Ta in Im-3m was studied in EAM (force field), where its average volume per atom equals 18.0 Å³ per atom. When it is measured, the volume is 18.01 Å³/atom (diffraction).

gold gallium selenide (AuGaSe<sub>2</sub>) in P3m1 was studied in MACE-MPA-0 (machine-learned potential), where its average volume per atom equals 26.3 Å³ per atom.

Within GFN1-xTB (tight binding), In<sub>4</sub>AsN<sub>3</sub> in P-43m is found to have a H<sub>V</sub> (empirical estimate) of 2.376 GPa, a longitudinal sound velocity v<sub>l</sub> (polycrystalline) of 3.841 km s⁻¹, a speed of sound (shear waves, polycrystal) of 1.599 km s⁻¹ and a Debye temperature derived from elastic moduli of 200.3 K.

Within PBEsol, CsCl-type ZrZn is found to have a K<sub>0</sub> of 118 GPa.